When orthorhombic Zn3TeS2 (I2_12_12_1) (+3% biaxial strain in the (001) plane) is calculated with DFT-PBEsol (remark: doubtful), the mean electronic relative permittivity is 10.25 and the long-wavelength refractive index (mean over directions) is 3.201. In the lab, LaGa2 (P6/mmm) shows a formation enthalpy of -208 kJ/mol, or -0.717 eV per atom (give or take 0.025, by direct synthesis calorimetry). When hexagonal LaGa2 (P6/mmm) is calculated with optB88-vdW, the energy of formation is -0.72 eV/atom. When GeSi2 (P-3m1) (+0.5% biaxial strain in the (0001) plane) is calculated with evGW@r²SCAN, the calculated smallest direct gap is 1.927 eV. We ran optB86b-vdW on orthorhombic Sc3Rh3FeCo2Cd3 (Imm2) and found that its density of states within about 0.4 eV of the Fermi level is 0.876 states/eV per atom, its spin polarisation near the Fermi level is -43.44 % and its largest spin moment on one atom is 2.416 μB. We ran DFT-PBEsol on tetragonal Mo2PtNi (I4/mmm) and found that its lowest optical phonon at the zone centre (negative if imaginary) is 138.6 cm⁻¹, its resistivity from phonons at 300 K (in the basal plane) is 19.25 μΩ cm, its resistivity from phonons at 300 K (along c) is 21.66 μΩ cm, its electron-phonon coupling constant λ is 0.577 and its electrons' mean free path at 300 K is 4.746 nm. When orthorhombic HfTaGa (Fmmm) is calculated with DFT-r2SCAN, the phonon-limited resistivity at 300 K is 27.7 μΩ cm. When Ba2CaSb2 (P-3m1) is calculated with DFT (LDA), the energy of formation is -1.00 eV/atom. We ran DFT-r2SCAN on orthorhombic Y2ZnSi (Amm2) and found that its density is 4.913 g/cm³, its mean distance to the nearest neighbour is 2.777 Å, its lattice constant a is 4.044 Å, its lattice constant b is 4.214 Å, its lattice constant c is 10.76 Å and its mean distance from the Si site to its 2 nearest neighbours is 2.539 Å. We ran r²SCAN+D3(BJ) on HfTiSe2Te2 (P-3m1) (+1.5% uniaxial strain along [11-20]) (remark: without LO-TO splitting) and found that its top optical phonon is 270 cm-1. We ran DFT-HSE06 on monoclinic AgBi2PO6 (P2/m) and found that its volume is 14.0 Å³/atom. We ran DFT-HSE06 on monoclinic Cd4Hg2Se4TeS (Cm) and found that its volume is 29.5 Å³/atom. We ran r²SCAN-L on hexagonal HfCuGa (P-6m2) and found that its energy of formation is -0.40 eV/atom. We ran DFT-r2SCAN on Sn4SiGe3 (P3m1) and found that its volume is 28.3 Å³/atom. When tetragonal Cu2InBS4 (I-4) is calculated with DFT-r2SCAN, the volume is 17.5 Å³/atom. When tetragonal FrScO2 (I-42d) is calculated with DFT-HSE06 (remark: without LO-TO splitting), the top optical phonon is 771 cm-1. When monoclinic PbLa2TiO6 (P2_1/c) is calculated with DFT-HSE06, the volume is 14.6 Å³/atom. When cubic Nb6IrRh (Pm-3) is calculated with DFT-PBEsol, the bulk modulus is 229 GPa. We ran PET-OMAD-S (machine-learned potential) on orthorhombic TaRh2 (Cmmm) and found that its volume is 14.7 Å³/atom. When hexagonal W2AlC (P6_3/mmc) is calculated with DFT-r2SCAN, the lattice constant a is 2.982 Å, the lattice constant c is 13.68 Å, the density is 12.83 g/cm³, the mean distance to the nearest neighbour is 2.286 Å, the shortest distance from Al to its first shell of neighbours is 2.775 Å and the longest distance from Al to its first shell of neighbours is 2.982 Å. When rhombohedral Cu3TaS3Te (R3m) is calculated with BEEF-vdW, the energy of formation is -0.56 eV/atom. We ran DFT-PBEsol on tetragonal Ta3Ni (P4/mmm) and found that its elastic Debye temperature is 253.8 K. When damiaoite (PtIn2) (+2.4% biaxial strain in the (111) plane, other dimensions held) is calculated with DFT (LDA), the lowest optical phonon at the zone centre (negative if imaginary) is 130.6 cm⁻¹. We ran DFT-r2SCAN on tetragonal Cr2NiPtN (P4/mmm) and found that its density of states within about 0.4 eV of the Fermi level is 0.811 states/eV per atom and its spin polarisation near the Fermi level is 42.56 %. We ran DFT-r2SCAN on monoclinic MgGaScSe2Te2 (C2) and found that its mean electron mass is 0.56 m_e.